DFT results

NbVO5 (Pnma), Mn-on-vanadium substitution, 1 in 4 by DFT-HSE06 → calculated largest Eg near the Fermi energy 2.851 eV, calculated energy gap between occupied and unoccupied states 2.851 eV, total magnetization of the cell 2 μ_B, maximum local spin moment 1.510 μ_B
ordered In0.5Al0.5Se0.75S0.25 (Cm) by DFT-PBEsol → calculated VBM–CBM gap 0.0 eV
Mg3La3Ir2Au (P-62m) by vdW-DF-cx → average DOS within approximately ±0.2 eV of the Fermi level 0.699 states/eV per atom
Sr2Ag2PBi (P3m1), (11-20)-oriented surface, 6.9 Å film by N12 → conduction band minimum below the vacuum level 2.7 eV
Ba2CN2I2 (C2/m), neutral I on the C site, 28-atom cell by DFT-r2SCAN → calculated largest Eg near the Fermi energy 1.562 eV, calculated energy gap between occupied and unoccupied states 0.917 eV
VRuIr6 (P4/mmm), neutral Ir on the Ru site, 32-atom cell by vdW-DF-cx → average DOS within approximately ±0.4 eV of the Fermi level 0.926 states/eV per atom
AlSbSe4 (C2/m), neutral Sb on the Se site (next to 1 Al and 2 Sb), 36-atom cell, from the pure elements by HSE06+D3(BJ) (remark: doubtful: it includes the strain energy of another functional's geometry) → energy of formation -1.3 eV
Sc6BiO12 (R-3), (10-11)-oriented surface, 11.9 Å film by HSEsol → calculated VBM–CBM gap 0.0 eV
Sc2NO (R-3m) by DFT (LDA) → average DOS within approximately ±0.4 eV of the Fermi level 0.261 states/eV per atom
ThFe2Ge2 (I4/mmm) by DFT-PBEsol → calculated VBM–CBM gap 0.0 eV
Ga2SiSe (I-42d), (110) surface, 10.0 Å film by HISS → calculated Eg (direct) 1.717 eV
ordered Cd0.5Zn0.5S0.75Se0.25 (P3m1), neutral Xe interstitial defect, 32-atom cell, from the pure elements by DFT-PBEsol → energy of formation 5.0 eV
ordered Cd0.2Zn0.8S (Imm2) by PET-OMAD-S (machine-learned potential) → ΔHf -0.8 eV per atom
Mo2Zn (P-3m1), (10-10) surface, 15.3 Å film by DFT-r2SCAN → average DOS within approximately ±0.2 eV of the Fermi level 0.675 states/eV per atom
BaS2 (C2/c), Se substituting for S, 1 in 16 by DFT-r2SCAN → unit cell dimension a 9.385 Å, lattice parameter b 4.792 Å, cell parameter along the c axis 9.087 Å, mean nearest-neighbor distance dNN of the dopant site 2.256 Å, relative change in mean atomic volume 0.841 %
HoOF (R-3m), (0001) surface, 18.8 Å film by DFT-PBEsol → maximum local spin moment 3.865 μ_B
fluorite-type platinum dialuminide, Li-on-Pt substitution, 1 in 16 by DFT-PBEsol (remark: doubtful) → ΔE_sub 3.3 eV
LaNiCu2 (P-1), (001)-oriented surface, 18.0 Å film by SG4 → average DOS within approximately ±0.2 eV of the Fermi level 0.630 states/eV per atom
ScCu4P2 (R-3m), (11-20)-oriented surface, 9.8 Å film by DFT-HSE06 → work function φ 4.3 eV
Ca2AlNbO6 (P21/c), (010) surface, 10.8 Å film by r²SCAN+D3(BJ) → conduction band minimum below the vacuum level 3.0 eV
Cs2NbBr2I4 (I4/mmm), Fe-on-Nb substitution, 1 in 4 by DFT-r2SCAN → average DOS within approximately ±0.4 eV of the Fermi level 0.173 states/eV per atom, electron spin polarization in an energy window around EF -87.02 %, total magnetization of the cell 3 μ_B, maximum local spin moment 3.924 μ_B
Au2Ga2Sn (P63/mmc), (0001) surface, 19.1 Å film by r²SCAN+SOC → work function φ 4.2 eV
BaSrZnWO6 (F-43m), neutral Zn on the Sr site, 40-atom cell by r²SCAN+rVV10 (remark: doubtful: the cell's symmetry or starting geometry may have kept it from a lower structure) → calculated largest Eg near the Fermi energy 1.685 eV, calculated energy gap between occupied and unoccupied states 1.486 eV [experiment: undoped BaSrZnWO6 (Fm-3m): band gap = 3.5 eV (powder, 295 K, diffuse reflectance)]
YZr3 (P63/mmc), (0001)-oriented surface, 7.8 Å film by PET-OMat-S (machine-learned potential) → γ_surf 1.4 J m⁻²